When FeAl2O4 (Fd-3m) is measured, the volume is 9.69 Å³/atom (diffraction). revPBE+D3 predicts that ferrous aluminate spinel (remark: D3 may have made this false) has a volume per atom of 10 Å3/atom. When Mn2O3 (Pbca) is measured, a = 9.405, b = 9.423, c = 9.416 Å (diffraction, on the paper's own axes). HSE06+D3 predicts that orthorhombic bixbyite manganic oxide has a cell length a of 9.358 Å, a length of lattice vector b of 9.412 Å and a c lattice constant of 9.318 Å. In experiments on Nd4InSbS9 (tetragonal), the band gap is 2.12 eV. rVV10 predicts that Nd4InSbS9 (space group P4_32_12) (remark: 4f levels left out) has a theoretical bandgap of 2.1 eV. When SrSeO4 (P21/c) is measured, b = 7.34 Å (single crystal, single-crystal X-ray diffraction, on the paper's own axes). r²SCAN+rVV10 predicts that SrSeO4 (space group P21/c) has a cell length a of 6.830 Å, a length of lattice vector b of 7.308 Å, a c lattice constant of 8.628 Å and a beta of 127.24 °.